First-principles data

With PET-OMat-S+D3(BJ) (machine-learned potential), we obtain for cubic Ag2HfSeO6 (Fm-3m, no. 225) a volume of 11.6 Å³ per atom.
Calculations on orthorhombic Bi2TeO6 (Aea2, no. 41) with HSE06 yield an onset of strong absorption (10 per μm) of 4.018 eV, a reflectance at 589 nm of 15.42 %, a refractive index at 589 nm of 2.293, an extinction coefficient at 589 nm of 0.000, a refractive index at 193 nm of 2.745 and an extinction coefficient at 193 nm of 1.220.
Calculations on orthorhombic copper antimony ditelluride (Amm2, no. 38) with HSE06 yield a theoretical band gap of 0.00 eV.
Calculations on orthorhombic Ca2In (Cmcm, no. 63) (at 4.5 GPa) with r²SCAN+D3(BJ) (remark: doubtful: the cell's symmetry or starting geometry may have kept it from a lower structure) yield a density of states within about 0.2 eV of the Fermi level of 0.605 states/eV per atom.
Calculations on orthorhombic Cu2HgSnSSe3 (Aem2, no. 39) with PET-OMat-S (machine-learned potential) yield a volume of 24.8 Å³ per atom.
With PBEsol, we obtain for YCoAl2 (Cmcm) a density of states within about 0.2 eV of the Fermi level of 0.744 states/eV per atom, a shear modulus (Hill average) of 48.08 GPa, a Young's modulus (Hill average) of 123.5 GPa, a Poisson's ratio (Hill average) of 0.285, a longitudinal speed of sound in a polycrystal of 5.723 km/s and a transverse speed of sound in a polycrystal of 3.139 km/s.
Calculations on MoFeB2 (Pnma) with r2SCAN yield a formation energy of -0.22 eV per atom.
With LDA (VWN), we obtain for hexagonal Ta4AuC2As (P-6m2, no. 187) a density of states within about 0.2 eV of the Fermi level of 0.366 states/eV per atom.
Calculations on BeMgGe2As4 (I-42m) with PET-MAD-S 1.6 (machine-learned potential) yield a volume of 22.3 Å³ per atom.
Calculations on SnPt3S3Se5 (Pm) (+1% biaxial strain in the (001) plane) with rev-vdW-DF2 yield a density of states within about 0.4 eV of the Fermi level of 0.215 states/eV per atom, an energy relative to the unstrained cell of 1.886 meV/atom and a mean in-plane stress, positive in tension of 1.365 GPa.
Calculations on cubic Laves phase uranium dialuminide with PBEsol yield a density of states within about 0.2 eV of the Fermi level of 1.769 states/eV per atom, a spin polarisation near the Fermi level of 32.95 % and a largest spin moment on one atom of 1.900 μB.
Calculations on tetragonal carbon diselenide (P4_2/mnm, no. 136) with r²SCAN+D3(BJ) (remark: doubtful) yield a volume of 31.0 Å³ per atom.
Calculations on hexagonal Zr3Ti3CoSeS (P-6, no. 174) with r²SCAN+rVV10 yield a formation energy of -0.90 eV per atom.
With r²SCAN+D3(BJ), we obtain for triclinic C10H6Se2 (P-1, no. 2) a volume of 11.6 Å³ per atom. In the lab, it shows a volume of 12.25 Å³/atom (298 K, diffraction).
Calculations on Ti2Co3NiAl10 (Amm2) (+1.6% uniaxial strain along [010], other dimensions held) with r2SCAN yield a mean distance to the nearest neighbour of 2.480 Å, a shortest distance from Al to its first shell of neighbours of 2.388 Å and a longest distance from Al to its first shell of neighbours of 2.986 Å.
With PBEsol, we obtain for rhombohedral CrFeCo4Al2 (R-3m, no. 166) a volume of 11.2 Å³ per atom.